Computed values

Task: estimate the DFT (LDA) result for Ti6BGa2 (No. 189).
Answer: calculated band gap 0.0 eV

Experimentally, InSe (layered, R3m) has an optical gap of 1.73 eV (few layers, 3 layers, 8 K, photoluminescence).
Task: estimate the HSE06@PBE result for a 2D sheet of 3R-InSe (1 ML).
Answer: calculated band gap 2.3 eV

Task: estimate the DFT-HSE06 result for a 2D sheet of PbFCl-type SrFI (1 ML).
Answer: calculated band gap 5.7 eV

Task: estimate the DFT-r2SCAN result for Tl3AsSeS2 (Cm).
Answer: calculated band gap 1.3 eV

In the lab, GaP (P63mc) shows a band gap of 2.19 eV (nanostructure, film, 10 K, photoluminescence excitation).
Q: What does DFT-r2SCAN give for the (10-10) surface of wurtzite GaP (P63mc) (9.9 Å film)?
A: The calculated band gap is 1.7 eV.

Task: estimate the DFT-HSE06 result for a (11-20) slab of SnSi2 (No. 164) (H-passivated thin film, t = 6.2 Å).
Answer: calculated band gap 2.1 eV

Task: estimate the LDA+U result for a (001) film of MgO (about 8 Å thick).
Answer: calculated band gap 3.7 eV

Task: estimate the vdW-DF2 result for a (010) slab of Ni2GaAs (No. 31) (10.9 Å thick film).
Answer: calculated band gap 0.0 eV